* cesium hafnium chloride (Cs₂HfCl₆) in Fm-3m, no. 225, lattice fixed to that of Cs₂GeCl₆: HSE06@PBE theoretical band gap 5.79 eV [measured: unstrained Cs2HfCl6 (Fm-3m): optical gap = 5.6 eV (powder, photoluminescence excitation maximum of the intrinsic 375 nm emission)]
* PtPdSi2 in Pmc21, -1% uniaxial strain along [001]: rev-vdW-DF2 theoretical band gap 0.00 eV
* wurtzite tin carbide, biaxially strained by -0.75% in the (0001) plane: PBE0@PBE theoretical band gap 2.20 eV
* Sn₂GeSiO₈ in Cmm2, no. 35: DFT-PBEsol theoretical band gap 1.43 eV
* rhombohedral germanium selenide: HSE06+SOC theoretical band gap 0.71 eV [measured: GeSe (orthorhombic): band gap = 1.2 eV (approximate value)]
* Hg₃Ga intermetallic in P6₃/mmc, no. 194: DFT-PBE theoretical band gap 0.00 eV
* HfMg₂GeO₆ in R3, no. 146, biaxially strained by +0.75% in the (0001) plane: HSE06@PBE theoretical band gap 5.31 eV
* cubic sodium niobate: mBJ theoretical band gap 2.53 eV [measured: band gap = 3.29 eV (cubic perovskite)]
* Ga₂In₂N₃As in P3m1, no. 156: r²SCAN+D3(BJ) theoretical band gap 0.00 eV
* AlB₃N₂P₂ in R3m, no. 160: DFT-PBEsol theoretical band gap 0.61 eV
* cubic barium zirconate, [111] axis strained by +2.4%, remaining dimensions unchanged: GW (G0W0 from LDA) theoretical band gap 4.75 eV [measured: unstrained BaZrO3 (cubic perovskite, Pm-3m): band gap = 5.3 eV]
* boron nitride (BN) in P-6m2, no. 187, biaxially strained by +2% in the (0001) plane: HSE06@PBE theoretical band gap 5.56 eV [measured: unstrained BN (P-6m2): optical gap = 6.04 eV (deep-UV cryogenic micro-photoluminescence of the exciton)]
* InAlN₂ (indium aluminum nitride) in P3m1, no. 156: HSE06@PBE theoretical band gap 1.92 eV [measured: Al0.5In0.5N (alloy, wurtzite, P63mc): optical gap = 2.56 eV (film, sputtered on sapphire, degenerate n-type 10^20-10^21 cm-3, Burstein-Moss shifted)]
* Mg2GeSiO6 in Cc, +2.4% biaxial strain in the (010) plane: HSE06@PBE theoretical band gap 5.13 eV
* Zr₃HfO₈ (zirconium hafnium oxide) in P-4m2, no. 115, biaxially strained by +1% in the (001) plane: DFT-PBEsol theoretical band gap 3.87 eV
* Pb₃HfZr₂O₉ (lead hafnium zirconium oxide) in P3m1, no. 156, under biaxial strain of +3% in the (0001) plane, other dimensions fixed: HSE06@PBE theoretical band gap 4.15 eV
* LaBO3 in Pnma, at 3 GPa: DFT-PBE theoretical band gap 4.94 eV
* CdZn₂O₃ (cadmium zinc oxide) in Imm2, no. 44, biaxially strained by -1.5% in the (001) plane: HSE06@PBE theoretical band gap 1.72 eV
* ZnSiN2 in P-6m2, on the lattice of ZnGeN2: rev-vdW-DF2 theoretical band gap 0.00 eV
* MoSnSe₂Te₂ in P-6m2, no. 187: optB88-vdW theoretical band gap 0.00 eV
* InGaSe₃ (indium gallium selenide) in C2/m, no. 12: HSE06@PBE theoretical band gap 1.66 eV
* MgZnO2 in R3m, +0.8% biaxial strain in the (0001) plane: DFT-PBEsol theoretical band gap 1.53 eV [measured: Mg0.5Zn0.5O (alloy): band gap = 4.5 eV (film)]
* Ga₃AlO₆ (gallium aluminum oxide) in Cm, no. 8, strained +1.5% in shear between [100] and [010]: HSE06@PBE theoretical band gap 4.15 eV [measured: Al0.5Ga1.5O3 (alloy, monoclinic beta, C2/m): band gap = 5.15 eV (film, XPS energy loss onset)]
* Na2TaNO6 in R32: DFT-PBEsol theoretical band gap 1.25 eV